Calculated properties

* aluminium antimonide (AlSb) (F-43m, no. 216), (110) facet, film thickness 10.9 Å: vdW-DF-C09 valence band maximum below the vacuum level 4.78 eV [measured: ionisation energy 5.22 eV (single crystal, (110) face, 2e+17 carriers per cm³, 300 K, p-type, photoemission threshold)]
* α-titanium (P6_3/mmc, no. 194), C(i)^0, 36-atom simulation cell: DFT-PBE maximum atomic displacement in the host lattice 0.054 angstrom
* alpha-elemental gadolinium, (0001) facet, film thickness 8.5 Å: RPBE work function 3.32 eV [measured: work function 3.3 eV ((0001) face, 295 K, angle-resolved photoemission with synchrotron radiation)]
* MgCd2S2Se (P3m1), (11-20) surface, 6.3 Å film: DFT-PBE specific surface energy 0.40 J m-2
* CuBiOTe (P4/nmm), Ni substituting for Cu, 1 in 8: DFT-PBE a-axis length 4.042 angstrom, unit-cell parameter c 9.801 angstrom, mean dopant-site bond length (CN = 8) 2.726 angstrom, change in average atomic volume -0.218 %
* stishovite (silicon(IV) oxide), (110) facet, film thickness 8.9 Å: PBE+D3(BJ) (remark: doubtful: it includes the strain energy of another functional's geometry) specific surface energy 1.65 J m-2 [measured: SiO2 (amorphous): mean surface energy 0.27 J/m² (surface enthalpy)]
* zirconium(IV) oxide (ZrO2) (Ccce, no. 68), F(O), 12.5% F doping, +1.5% biaxial strain in the (110) plane: DFT-PBE a-axis length 5.136 angstrom, lattice parameter b 5.203 angstrom, unit-cell parameter c 5.360 angstrom, mean dopant-site bond length (CN = 2) 2.235 angstrom, change in average atomic volume 0.809 %
* Ni2SiGe (Pmc21): MACE-MPA-0 (machine-learned potential) atomic volume 12.9 Å3/atom
* diniobium pentoxide (Nb2O5) (P2_1/m, no. 11): PBE+D3(BJ) atomic volume 12.8 Å3/atom [measured: Nb2O5 (C2/c): volume 11.91 Å³/atom (diffraction)]
* zirconium orthogermanate (ZrGeO4) (I4_1/a, no. 88), (001) facet, film thickness 5.3 Å: DFT-PBEsol valence band maximum below the vacuum level 7.41 eV
* Al2CS (R3m, no. 160), (11-20) facet, film thickness 5.2 Å: PBEsol+D3(BJ) electron affinity χ 4.41 eV
* SnPtS4 (C2/m, no. 12), two-dimensional (2D) nanosheet, 2 ML: rev-vdW-DF2 electron affinity χ 5.25 eV
* ordered Sn0.5Ge0.5O2 (Cmmm, no. 65), F(i)^0, 24-atom simulation cell: DFT-PBEsol total magnetization of the cell 1 μ_B, largest local spin magnetic moment μ_spin 0.579 μ_B
* MgHgZnTe3 (Imm2, no. 44), (100) facet, film thickness 8.9 Å: DFT-PBEsol average nearest-neighbor distance ⟨d_NN⟩ 2.683 angstrom, slab thickness between the outermost nuclei 7.372 angstrom, minimum atomic pair distance r_min 2.592 angstrom
* Ta2NbN3 (Ima2): DFT (LDA) a-axis length 5.750 angstrom, lattice parameter b 8.930 angstrom, unit-cell parameter c 5.158 angstrom, density ρ 12.46 g/cm3, average nearest-neighbor distance ⟨d_NN⟩ 2.062 angstrom, minimum atomic pair distance r_min 2.021 angstrom
* ordered WTe0.75S1.25, two-dimensional (2D) nanosheet: DFT-PBE (remark: doubtful) work function 5.00 eV
* Zr2VCoH6 (Amm2): DFT-PBE atomic volume 8.4 Å3/atom
* ordered In0.2Ga0.4Al0.4Sb (R3m, no. 160), (11-20) facet, film thickness 4.5 Å: DFT-PBE electron affinity χ 3.79 eV
* Sr2SbVO6 (Pm, no. 6): revPBE atomic volume 16.9 Å3/atom
* TiMoC (P3m1, no. 156), Mo(Ti)^0, 27-site supercell, all Δμ = 0 relative to the elemental phases: DFT-PBEsol (remark: doubtful: it includes the strain energy of another functional's geometry) E_f 0.81 eV
* Ge2Si3C3Sn2 (R3m, no. 160): PET-MAD-S 1.6 (machine-learned potential) Voigt–Reuss–Hill shear modulus 70.16 GPa, VRH Young's modulus 175.1 GPa, elastic modulus C11 202.6 GPa, elastic modulus C12 68.36 GPa, elastic modulus C13 60.58 GPa, elastic modulus C33 264.4 GPa
* TiCrBr5Cl, two-dimensional (2D) nanosheet: DFT-PBEsol valence band maximum below the vacuum level 4.97 eV
* ordered Si0.5Ge0.2Sn0.3 (Cm, no. 8): SCAN calculated bandgap 0.00 eV
* dithallium oxide (Tl2O) (R-3m, no. 166): rev-vdW-DF2 average electron effective mass 0.13 m_e
* W4SSe7 (Pm), neutral Se vacancy (site 5 of 7), 24-atom cell, from the pure elements: rev-vdW-DF2 (remark: doubtful: it includes the strain energy of another functional's geometry) E_f 3.17 eV
* Sn2CGe (R3m, no. 160): DFT-PBEsol heat of formation 0.65 eV atom⁻¹
* InBAs2 (R3m, no. 160): DFT (LDA) electronic density of states near the Fermi level (within about 0.2 eV) 0.105 states/eV per atom
* SnPtSe4 (Imma, no. 74), (110) facet, film thickness 5.4 Å: DFT-PBE average nearest-neighbor distance ⟨d_NN⟩ 2.503 angstrom, slab thickness between the outermost nuclei 3.183 angstrom, minimum atomic pair distance r_min 2.455 angstrom
* nickel ditelluride (NiTe2) (Pa-3, no. 205), Ni(Te)^0, Te-rich environment, 24 atoms per supercell: DFT-PBEsol (remark: doubtful) E_f 3.06 eV
* ordered Ga1.5Al0.5O3 (R3, no. 146): PBE+D3 atomic volume 9.7 Å3/atom
* wurtzite InAs (P63mc), (11-20) surface, 6.4 Å film: DFT (LDA) electron affinity χ 4.35 eV [measured: InAs (F-43m): electron affinity 4.9 eV (300 K)]
* H3OF (Pnma, no. 62), two-dimensional (2D) nanosheet, 1-layer slab: PBE+D3(BJ) valence band maximum below the vacuum level 8.85 eV